{"formula": "hexagonal Ti6AlSn", "sg": "P-6m2, no. 187", "xc": "DFT-r2SCAN", "volume [Å³/atom]": 17.2}
{"formula": "Gd2Co7-type Y2Ni7", "xc": "DFT-r2SCAN", "volume [Å³/atom]": 13.8}
{"formula": "inverse spinel Zn2SnO4", "sg": "P4322, no. 95", "xc": "DFT-r2SCAN", "volume [Å³/atom]": 11.6}
{"formula": "triclinic Hf7Ta(P2O7)8", "sg": "P1, no. 1", "xc": "DFT-r2SCAN", "volume [Å³/atom]": 14.7}
{"formula": "KLiTe", "sg": "P4/nmm", "xc": "HSEsol", "volume [Å³/atom]": 29.0, "experiment": "volume 30.12 Å³/atom (diffraction)"}
{"formula": "tetragonal HfGeO4", "sg": "I41/a, no. 88", "xc": "r2SCAN+rVV10", "volume [Å³/atom]": 10.3, "experiment": "volume 10.34 Å³/atom (diffraction)"}
{"formula": "monoclinic KBiP2S6", "sg": "P21, no. 4", "xc": "DFT-r2SCAN", "volume [Å³/atom]": 25.1, "experiment": "volume 24.25 Å³/atom (293 K, diffraction)"}
{"formula": "orthorhombic MgHf23N12", "sg": "Pmm2, no. 25", "xc": "DFT-r2SCAN", "volume [Å³/atom]": 15.3}
{"formula": "monoclinic SrFeTeO6", "sg": "C2, no. 5", "xc": "r2SCAN+rVV10", "volume [Å³/atom]": 13.5}
{"formula": "tetragonal MgHgS2", "sg": "I-42d, no. 122", "xc": "DFT-r2SCAN", "volume [Å³/atom]": 24.2}
{"formula": "orthorhombic Ba6Cd2In", "sg": "Fmmm, no. 69", "xc": "DFT (LDA)", "volume [Å³/atom]": 41.4}
{"formula": "orthorhombic ZrFe10Si2", "sg": "Immm, no. 71", "xc": "DFT-r2SCAN", "volume [Å³/atom]": 12.4}
{"formula": "trigonal Th2SiI2", "sg": "P-3m1, no. 164", "xc": "vdW-DF3-opt2", "volume [Å³/atom]": 33.9}
{"formula": "tetragonal LaIr4Ge6", "sg": "I-42m, no. 121", "xc": "DFT-r2SCAN", "volume [Å³/atom]": 18.2}
{"formula": "cubic Li2Pt3B", "sg": "P4332, no. 212", "xc": "DFT-r2SCAN", "volume [Å³/atom]": 13.0, "experiment": "volume 12.84 Å³/atom (diffraction)"}
{"formula": "hexagonal NdPt2B", "sg": "P6222, no. 180", "xc": "DFT-r2SCAN", "volume [Å³/atom]": 17.2, "experiment": "volume 16.73 Å³/atom (diffraction)"}